First-principles data

crystal & space group & system & measured & theory & result \\
\hline
Nb2As3P & Cm & - & - & DFT (PBEsol) & mean distance from As to its 6 nearest neighbours 2.716 Å; mean distance from P to its 6 nearest neighbours 2.625 Å \\
AlBN2 & R3m, No. 160 & - & - & PET-OMAD-S (machine-learned potential) & volume 8 Å³/atom \\
CsCl-type OsAl & - & - & - & PET-OMAD-S (machine-learned potential) & volume 13 Å³/atom \\
D022 VAl3 & I4/mmm & - & - & TPSS & density of states within about 0.2 eV of the Fermi level 0.183 states/eV per atom; mean Fermi velocity 2.158 10⁵ m/s \\
marcasite-type OsP2 & - & - & - & GLLB-SC & electron effective mass 0.64 m_e \\
GeC & R-3m & +2% uniaxial strain along [1-100] & - & r²SCAN+D3(BJ) & hole mass (harmonic mean over directions) 0.289 m_e \\
TiRu2Cu & P4/mmm, No. 123 & - & - & DFT (PBEsol) & formation energy -0.2 eV/atom \\
TaAl & Pm-3m, No. 221 & - & - & DFT (PBEsol) & density 10.58 g/cm³; mean distance to the nearest neighbour 2.768 Å; lattice constant a 3.196 Å; mean distance from the Ta site to its 8 nearest neighbours 2.768 Å \\
CdCl2 & R-3m, No. 166 & at 6 GPa & CdCl2 (R-3m) at ambient pressure: band gap 6.4 eV (single crystal, near-normal-incidence reflectance) & DFT (LDA) & theoretical smallest direct gap 3.424 eV \\
β1-Cu3Al & Fm-3m, No. 225 & +2.4% biaxial strain in the (001) plane, other dimensions held & - & DFT (PBE) & density of states within about 0.2 eV of the Fermi level 0.271 states/eV per atom; mean Fermi velocity 11.79 10⁵ m/s \\
hexagonal TaB2 & - & +1.8% shear strain between [1-100] and [0001] & unstrained TaB2 (P6/mmm): resistivity 14 μΩ cm (298 K, probably sintered sample) & DFT (r2SCAN) & resistivity at 300 K 12 μΩ cm \\
Sr & Fm-3m & - & volume 56.32 Å³/atom (diffraction) & DFT (r2SCAN) & volume 57 Å³/atom \\
RbO3Cl & R3m, No. 160 & on the lattice of RbO3Br & - & GW (G0W0@PBE) & theoretical band gap 8.8 eV \\
AlBNAs & R3m & +1.6% biaxial strain in the (10-10) plane & - & DFT (PBEsol) & volume 13 Å³/atom \\
KZnAs & P63/mmc, No. 194 & +1% uniaxial strain along [0001] & - & DFT (PBEsol) & energy relative to the unstrained cell 0.246 meV/atom; uniaxial stress, positive in tension 0.402 GPa \\
NbC & P-6m2 & on the lattice of NbN & - & optB88-vdW & density of states within about 0.2 eV of the Fermi level 0.735 states/eV per atom; mean Fermi velocity 4.062 10⁵ m/s \\